First-principles data

* AuIn<sub>2</sub> (space group Pnma, no. 62), +1.6% biaxial strain in the (100) plane, other dimensions held: AM05 theoretical band-gap energy 0.00 eV [experiment: unstrained AuIn2 (Fm-3m): band gap 0 eV (a metal, no gap)]
* Pd2NiSi4 (space group R-3m): HSEsol theoretical band-gap energy 0.00 eV
* SnZrMoS6 (space group P3m1): PBEsol theoretical band-gap energy 0.00 eV
* V<sub>5</sub>WRu<sub>4</sub> (space group P4/mmm, no. 123): HSEsol theoretical band-gap energy 0.00 eV
* aluminum tetraoxycarbide (space group Cmc2<sub>1</sub>, no. 36), -0.5% uniaxial strain along [100]: r2SCANh theoretical band-gap energy 5.07 eV
* Y<sub>8</sub>InSb<sub>3</sub>Te<sub>4</sub> (space group R-3m, no. 166): GAM theoretical band-gap energy 0.00 eV
* CoCuO4 (space group I41md), at 16 GPa: HSE03 theoretical band-gap energy 0.00 eV
* V<sub>4</sub>Ni (space group Fmmm, no. 69): LDA theoretical band-gap energy 0.00 eV
* β-tetrathiafulvalene (C<sub>6</sub>H<sub>4</sub>S<sub>4</sub>), at 1 GPa: HSE06+D3(BJ) theoretical band-gap energy 2.48 eV
* TeSe (space group P1, no. 1), +1% uniaxial strain along [100]: GLLB-SC theoretical band-gap energy 1.34 eV [experiment: unstrained Se0.5Te0.5 (alloy, P3121): optical gap 0.75 eV (approximate, nominal composition, optical absorption)]
* Ni5Cu2Au2 (space group Immm), +1% biaxial strain in the (001) plane: PBEsol theoretical band-gap energy 0.00 eV
* CSe2 (space group P42/mnm), started as P41212: evGW0@PBEsol theoretical band-gap energy 4.88 eV
* CsAgAu2Se2 (space group C2/m), +1.6% biaxial strain in the (001) plane: LDA theoretical band-gap energy 1.96 eV
* C<sub>5</sub>H<sub>7</sub>F<sub>2</sub>N<sub>5</sub> (space group Pnma, no. 62): sX-LDA theoretical band-gap energy 4.15 eV
* LiGeBiSe3 (space group P3m1), P3m1 order with 50% unlike pairs: r2SCANh theoretical band-gap energy 1.73 eV
* TiSn<sub>3</sub>S<sub>6</sub>Se<sub>2</sub> (space group C2, no. 5): HSE03 theoretical band-gap energy 0.78 eV
* Rb2PuCl6 (space group P-3m1): HISS theoretical band-gap energy 3.85 eV
* ZrSn<sub>2</sub>S<sub>6</sub> (space group R-3, no. 148): r2SCAN+D3(BJ) theoretical band-gap energy 0.84 eV
* CTe2 (space group Cmce): HSE06+D3 theoretical band-gap energy 1.49 eV
* KMgBiF<sub>6</sub> (space group P312, no. 149), at 3 GPa: HSE06 theoretical band-gap energy 5.73 eV
* Ag<sub>8</sub>Ge (space group I4/mmm, no. 139): HSE06 theoretical band-gap energy 0.00 eV
* A-type gadolinium oxide, +1.5% biaxial strain in the (10-10) plane: DD-r2SCANH (remark: doubtful: the k-points may have missed a band edge, or a crossing of bands) theoretical band-gap energy 6.10 eV [experiment: unstrained Gd2O3 (cubic, Ia-3): band gap 5.4 eV]
* YbRh3B2 (space group P6/mmm): SG4 (remark: 4f levels left out) theoretical band-gap energy 0.00 eV
* CaCo<sub>2</sub>Sn<sub>2</sub> (space group I4/mmm, no. 139): HISS theoretical band-gap energy 0.00 eV
* TiTa2NiSi4 (space group Pmm2): HSE06 theoretical band-gap energy 0.00 eV
* Y<sub>3</sub>C<sub>2</sub> (space group R-3m, no. 166), on the lattice of Y3O2: PBEsol theoretical band-gap energy 0.00 eV
* Ag3InSn3Bi (space group Pmm2), at 4.5 GPa: HSE06 theoretical band-gap energy 0.00 eV
* LaAu<sub>2</sub>CuGa<sub>2</sub> (space group P-3m1, no. 164), on the lattice of LaAu2AgGa2: LDA theoretical band-gap energy 0.00 eV
* Y<sub>6</sub>LuGaO (space group F-43m, no. 216): HSE06 theoretical band-gap energy 0.00 eV
* C10H6I6N2O2 (space group P-1): optB88-vdW theoretical band-gap energy 1.55 eV
* C<sub>8</sub>H<sub>6</sub>S<sub>2</sub> (space group P2<sub>1</sub>/c, no. 14), -0.75% uniaxial strain along [001]: HLE17 theoretical band-gap energy 2.83 eV
* CuIn<sub>5</sub> (space group P4/mmm, no. 123), -1.5% biaxial strain in the (100) plane: HSE06 theoretical band-gap energy 0.00 eV